Calculated properties

formula, space group, case, method, remark, result, experiment
lithium strontium copper fluoride (LiSrCuF6), P312, -, DFT-r2SCAN, -, magnetic moment 0.2 μB per atom, -
tantalum nickel silicide (TaNiSi), C2/m, -, HSE03, -, volume 13 Å³ per atom, -
niobium sulfide (NbS2), R-3m, under 1.5 GPa, BEEF-vdW, -, density of states within about 0.2 eV of the Fermi level 0.623 states/eV per atom; mean Fermi velocity 4.189 10⁵ m/s, -
calcium oxide (CaO), -, uniaxial strain ε = +0.8% along [110], DFT (LDA), without LO-TO splitting, highest zone-center phonon 295 cm⁻¹, unstrained CaO (Fm-3m): highest zone-centre phonon 311 cm⁻¹
cobalt niobium oxide (CoNbO3), R-3, -, DFT-HSE06, -, volume 11 Å³ per atom, -
cesium iridium telluride (CsIrTe2), P6_3/mmc, -, optB88-vdW, -, hole mass (harmonic mean over directions) 0.970 m_e; shear modulus (Hill average) 24.97 GPa; Young's modulus (Hill average) 63.75 GPa; elastic constant C11 96.53 GPa; elastic constant C12 38.09 GPa, -
Ga2B3As3Sb2, Imm2, at 16 GPa, DFT-HSE06, -, volume 17 Å³ per atom, -
sodium indium gallium oxide (Na3In2GaO6), P-31m, uniaxial strain ε = +1% along [0001], MACE-MPA-0 (machine-learned potential), -, volume 13 Å³ per atom, -
Zr3Sc3Ru2Pd4 intermetallic, I4/mmm, (110)-plane biaxial strain: -0.8%, DFT-PBEsol, -, "density of states within about 0.4 eV of the Fermi level 0.683 states/eV per atom; energy relative to the unstrained cell 1.652 meV/atom; mean in-plane stress, positive in tension -1.992 GPa", -
Mg2HgSn intermetallic, Fm-3m, -, vdW-DF2, -, formation energy 0.0 eV per atom, -
Sn3SeS5, R3, -1.5% uniaxial strain along [11-20], GLLB-SC, -, calculated band gap 2.2 eV, -
iron cobalt boride (FeCo3B2), Fmm2, -, DFT-r2SCAN, -, density of states within about 0.4 eV of the Fermi level 0.553 states/eV per atom; spin polarisation near the Fermi level -55.77 %; highest zone-centre vibration of the computed cell 571.2 cm⁻¹; largest spin moment on one atom 2.725 μB, -
TiAuGa intermetallic, F-43m, -, DD-PBE0, -, calculated band gap 0.8 eV, -
1T-HfS2, P-3m1, (0001)-plane biaxial strain: +0.75%, HSE06+D3(BJ), -, calculated band gap 1.9 eV, "unstrained HfS2 (1T octahedral layered, P-3m1): band gap 1.96 eV"
HfAuIn intermetallic, Cmcm, -, PET-MAD-S 1.6 (machine-learned potential), -, lowest optical phonon at the zone centre (negative if imaginary) 51.86 cm⁻¹, -
indium gallium phosphide (InGa6P7), R3m, under 6 GPa, DFT-r2SCAN, -, volume 20 Å³ per atom, -
ZrV4W, F-43m, at 9 GPa, DFT-r2SCAN, -, calculated band gap 0.0 eV, -
GeSSeSn, Cm, -, DFT-PBEsol, doubtful, mean electronic relative permittivity 20.96; long-wavelength refractive index (mean over directions) 4.578, -
titanium carbide (Ti3C), R-3c, -, SevenNet-0 (machine-learned potential), without LO-TO splitting, highest zone-center phonon 550 cm⁻¹, -
Cu2CdSnSSe3, Cm, -, DFT-HSE06, -, calculated band gap 0.8 eV, -
magnesium mercury sulfide (MgHgS2), R3m, -, WC, -, volume 24 Å³ per atom, -
CdCuMgSe4Zn, I-4, -, MACE-MPA-0 (machine-learned potential), -, volume 26 Å³ per atom, -
gadolinium nickel arsenide (GdNiAs), P6_3/mmc, at the lattice parameters of LaNiAs, PBEsol+U, -, magnetic moment 2.4 μB per atom, -
V2MnFeRu4, I4/mmm, -, DFT-PBEsol, -, elastic constant C13 229.9 GPa; elastic constant C33 333.2 GPa; elastic constant C44 153.4 GPa; largest spin moment on one atom 3.008 μB; Poisson's ratio (Hill average) 0.321; longitudinal speed of sound in a polycrystal 6.306 km/s, -
Al5As2Sb3, I-4m2, -, MS0, -, calculated smallest direct gap 1.318 eV, -
IrAl7 intermetallic, Cmmm, -, DFT-PBEsol, -, volume 15 Å³ per atom, -
RuAl7 intermetallic, P4/mmm, -, PET-OMat-S (machine-learned potential), -, bulk modulus 102 GPa, -
rock salt MgSe, Fm-3m, uniaxial strain ε = -3% along [111], HSE06+BSE, -, refractive index at 589 nm with excitons 2.766, "unstrained MgSe (rock salt, Fm-3m): refractive index 2.44 (at 589 nm)"
Cs3VO4, I-42m, -, LDA+U, without LO-TO splitting, highest zone-center phonon 828 cm⁻¹, -
SnCdSeTe, Pmn21, -, optB86b-vdW, -, density of states within about 0.2 eV of the Fermi level 0.274 states/eV per atom, -
Ta4MoPd intermetallic, P4/mmm, -, DFT-PBEsol, -, formation energy -0.1 eV per atom, -
Ba3CaS4, Cmmm, -, RS-DDH, -, calculated band gap 3.6 eV, -